Calculated properties

Task: estimate the HSE06 result for MgZn4O5 [I-4].
Answer: calculated minimum direct energy gap 2.93 eV
In the lab, Zn0.8Mg0.2O (alloy, Fm-3m) shows a smallest direct gap of 4.73 eV (film, abstract says band gap).

Q: What does r2SCAN give for Co2Mn7N9 [No. 12]?
A: The volume per atom is 9 Å3/atom.

Q: What does r2SCAN give for BiScS2 [No. 15]?
A: The median-to-maximum ratio of the plasma frequencies along the three principal axes is 0.90, the total solar absorptance of a smooth, flat surface is 56 %, the T_vis (daylight, 200 nm thick film) is 0.00 %, the plasmonic figure of merit −ε′/ε″ at 555 nm is 0.00, the optical reflectivity at a wavelength of 555 nm is 37 % and the reflectance difference between polarizations at 555 nm is 19 points.

Q: What does r²SCAN+rVV10 give for a (110) slab of AgZn2InTe4 [No. 82]?
A: The E_surf is 0.5 J m⁻².

Q: What does r2SCAN give for the (10-14) surface of Ta4C3 [R3m]?
A: The E_surf is 2.8 J m⁻².

Q: What does PBEsol with the gap of HSE06, with independent particles give for Zr2OsPtSb2 [No. 115] (gap: HSE06, wavelength: 365, period: 100, width: 30, height: 150)?
A: The Re(ñ) of the film at 365 nm is 4.76 and the film extinction coefficient at 365 nm is 2.81.

Q: What does r2SCAN give for KNiF5 [P212121]?
A: The net magnetic moment μ is 0.0 μB per atom.

Task: estimate the r²SCAN+rVV10 result for ScAlCO [No. 186].
Answer: incompressibility 188 GPa